Simulation summary

Q: What does GGA-PBE give for Co4HfZrSi4 in Cmmm (+1.5% biaxial strain in the (001) plane) (remark: doubtful: the k-mesh, or the interpolation on it, may be too coarse)?
A: The density of states within about 0.2 eV of the Fermi level is 0.501 states/eV per atom.

Q: What does rSCAN give for Ti2NbTaSi4 in Pmmm (+1.6% biaxial strain in the (010) plane)?
A: The density of states within about 0.2 eV of the Fermi level is 0.485 states/eV per atom.

Task: estimate the GGA-PBEsol result for SrTaTe3 in P6_3/mmc.
Answer: density of states within about 0.2 eV of the Fermi level 0.451 states/eV per atom

Task: estimate the r²SCAN result for FePdCo2 in I4/mmm.
Answer: density of states within about 0.2 eV of the Fermi level 0.688 states/eV per atom, mean Fermi velocity 4.293 10⁵ m/s, spin polarisation near the Fermi level -62.84 % and largest spin moment on one atom 2.972 μB

Q: What does GGA-PBE give for AuIn2 in Fm-3m?
A: The density of states within about 0.2 eV of the Fermi level is 0.351 states/eV per atom and the mean Fermi velocity is 11.45 10⁵ m/s.

Q: What does GGA-PBE give for Cd2SeTe in R-3m?
A: The density of states within about 0.2 eV of the Fermi level is 0.324 states/eV per atom and the mean Fermi velocity is 4.356 10⁵ m/s.

Task: estimate the r²SCAN result for bcc Fe (+1.5% biaxial strain in the (001) plane).
Answer: density of states within about 0.2 eV of the Fermi level 0.733 states/eV per atom, mean Fermi velocity 4.387 10⁵ m/s, spin polarisation near the Fermi level -67.07 % and largest spin moment on one atom 2.674 μB
In experiments on unstrained Fe (Im-3m), the ordered moment is 2.2 μB (for Fe, polarized neutron diffraction).

Task: estimate the DFT-LDA result for TaPtS4 in P2/m (at 1 GPa).
Answer: density of states within about 0.2 eV of the Fermi level 0.562 states/eV per atom

Task: estimate the DFT-LDA result for CoFePt2Ni4 in Pmmm.
Answer: density of states within about 0.2 eV of the Fermi level 1.358 states/eV per atom, spin polarisation near the Fermi level -57.51 % and largest spin moment on one atom 2.714 μB

Q: What does rev-vdW-DF2 give for ReWS2Se2 in P3m1 (at 1.5 GPa)?
A: The density of states within about 0.2 eV of the Fermi level is 0.455 states/eV per atom.

Q: What does GGA-PBEsol give for Cu3Zn2Al5 in Cm (+1.2% uniaxial strain along [001])?
A: The density of states within about 0.2 eV of the Fermi level is 0.284 states/eV per atom, the energy relative to the unstrained cell is 0.284 meV/atom and the uniaxial stress, positive in tension is 0.542 GPa.

Q: What does GGA-PBE give for PtNiGeSi in Pmn2_1?
A: The density of states within about 0.2 eV of the Fermi level is 0.261 states/eV per atom.

Q: What does GGA-PBE give for a 2D form of HfVTe4?
A: The density of states within about 0.2 eV of the Fermi level is 0.508 states/eV per atom, the spin polarisation near the Fermi level is 55.47 % and the largest spin moment on one atom is 1.442 μB.

Task: estimate the r²SCAN result for VMnAs in P4/nmm (remark: doubtful: it relaxed to a cell whose proportions differ from the given one's by over 8%).
Answer: density of states within about 0.2 eV of the Fermi level 0.830 states/eV per atom

Q: What does vdW-DF-C09 give for Li in P6_3/mmc?
A: The density of states within about 0.2 eV of the Fermi level is 0.486 states/eV per atom and the mean Fermi velocity is 7.718 10⁵ m/s.

Q: What does GFN1-xTB (tight binding) give for a 2D form of NbSe2 (+1% biaxial strain in its plane)?
A: The density of states within about 0.2 eV of the Fermi level is 1.594 states/eV per atom, the energy relative to the unstrained cell is 1.316 meV/atom and the mean in-plane stress, positive in tension is 0.563 N/m.

Task: estimate the GGA-PBEsol result for PtGe in Pnma (on the lattice of NiGe).
Answer: density of states within about 0.2 eV of the Fermi level 0.196 states/eV per atom

Task: estimate the GGA-PBEsol result for Li2FeNiO4 in I-4m2 (remark: doubtful).
Answer: density of states within about 0.2 eV of the Fermi level 0.607 states/eV per atom

Task: estimate the GGA-PBE result for FeMn2Ni in P4/mmm.
Answer: density of states within about 0.2 eV of the Fermi level 1.444 states/eV per atom and mean Fermi velocity 2.535 10⁵ m/s

Q: What does DFT-LDA give for ZrPt2Se6 in P-3m1?
A: The density of states within about 0.2 eV of the Fermi level is 0.164 states/eV per atom.

Q: What does DFT-LDA give for Cu3Au-type Pt3Mn?
A: The density of states within about 0.2 eV of the Fermi level is 0.893 states/eV per atom, the spin polarisation near the Fermi level is 29.41 % and the largest spin moment on one atom is 3.571 μB.
In the lab, it shows an ordered moment of 3.6 μB (for Mn, 77 K, neutron diffraction with magnetization).

Q: What does GGA-PBE give for CuCo2GaO4 in C2/m (+1.6% biaxial strain in the (100) plane)?
A: The density of states within about 0.2 eV of the Fermi level is 0.250 states/eV per atom.

Task: estimate the rev-vdW-DF2 result for ZnSiN2 in P-6m2.
Answer: density of states within about 0.2 eV of the Fermi level 0.438 states/eV per atom and mean Fermi velocity 3.371 10⁵ m/s

Task: estimate the RPBE result for B2 RuSi.
Answer: density of states within about 0.2 eV of the Fermi level 0.129 states/eV per atom, shear modulus (Hill average) 103.8 GPa, Young's modulus (Hill average) 273.3 GPa, elastic constant C11 484.3 GPa, elastic constant C12 130.8 GPa and elastic constant C44 71.54 GPa

Task: estimate the SCAN result for BaSb2 in P2_1/m (remark: doubtful).
Answer: density of states within about 0.2 eV of the Fermi level 0.104 states/eV per atom

Q: What does RPBE give for In3BP4 in Pmmm (remark: doubtful: it relaxed to a cell whose proportions differ from the given one's by over 8%)?
A: The density of states within about 0.2 eV of the Fermi level is 0.450 states/eV per atom.

Task: estimate the PW91 result for Ba2SbTaO6 in P4/mmm.
Answer: density of states within about 0.2 eV of the Fermi level 0.097 states/eV per atom

Task: estimate the GGA-PBE result for NiAs-type MoN in P63/mmc.
Answer: density of states within about 0.2 eV of the Fermi level 0.483 states/eV per atom

Q: What does r²SCAN+rVV10 give for Co6Pd in C2/m (-3% biaxial strain in the (100) plane)?
A: The density of states within about 0.2 eV of the Fermi level is 0.838 states/eV per atom, the spin polarisation near the Fermi level is -71.39 % and the largest spin moment on one atom is 1.926 μB.

Q: What does GGA-PBEsol give for Ti4V2CN in P-3m1?
A: The density of states within about 0.2 eV of the Fermi level is 1.139 states/eV per atom.

Task: estimate the PW91 result for Ta in Im-3m.
Answer: density of states within about 0.2 eV of the Fermi level 1.350 states/eV per atom and mean Fermi velocity 5.934 10⁵ m/s

Q: What does GGA-PBEsol give for Mn2NiS2Se in P3m1 (+2% biaxial strain in the (11-20) plane)?
A: The density of states within about 0.2 eV of the Fermi level is 0.512 states/eV per atom, the spin polarisation near the Fermi level is 25.92 %, the largest spin moment on one atom is 3.758 μB, the energy relative to the unstrained cell is 4.896 meV/atom and the mean in-plane stress, positive in tension is 2.170 GPa.